DFT results

NiRhAl2 [R3m]
functional: HSE06
mean atomic volume: 14 Å^3/atom

YAlF6 [Fm-3m], -1.5% biaxial strain in the (001) plane
functional: mBEEF
mean atomic volume: 15 Å^3/atom

Zr4O [Pm-3m]
functional: MACE-MPA-0 (machine-learned potential)
mean atomic volume: 19 Å^3/atom

HfFe5 [F-43m], at 7.5 GPa
functional: HSE06
mean atomic volume: 13 Å^3/atom

NbO-type tungsten mononitride, -2% biaxial strain in the (001) plane
functional: OFR2
mean atomic volume: 11 Å^3/atom
expt.: unstrained WN (P-6m2): volume 10.23 Å³/atom (diffraction)

hexagonal Mn3Ge [P63/mmc], +1.2% biaxial strain in the (11-20) plane
functional: PET-OMat-S (machine-learned potential)
mean atomic volume: 12 Å^3/atom

MgYIr2Ga2 [P-3m1], +2% biaxial strain in the (0001) plane
functional: r2SCAN+D3(BJ)-ATM+SOC
mean atomic volume: 18 Å^3/atom

Mg2Zr2Al [I4/mmm]
functional: r2SCAN
mean atomic volume: 21 Å^3/atom

Ga3AlSbAs3 [Pm]
functional: LDA
mean atomic volume: 24 Å^3/atom

CrTiSi3C5 [P3m1], -1% biaxial strain in the (0001) plane
functional: r2SCANh
mean atomic volume: 11 Å^3/atom

CSi3 [P-3m1]
functional: PET-OMAD-S (machine-learned potential)
mean atomic volume: 15 Å^3/atom

MgSc2Ru [P4/mmm]
functional: MACE-MPA-0 (machine-learned potential)
mean atomic volume: 20 Å^3/atom

NbPt3 [P4/mmm]
functional: PBEsol
mean atomic volume: 15 Å^3/atom
expt.: NbPt3 (P21/m): volume 15.35 Å³/atom (diffraction)

Mg2Cd3S3Se2 [R3m], -3% biaxial strain in the (0001) plane
functional: PBEsol
mean atomic volume: 24 Å^3/atom

Mo3WN2 [Pmm2]
functional: PBEsol
mean atomic volume: 12 Å^3/atom

AgGe [Cmcm]
functional: HISS+SOC
mean atomic volume: 18 Å^3/atom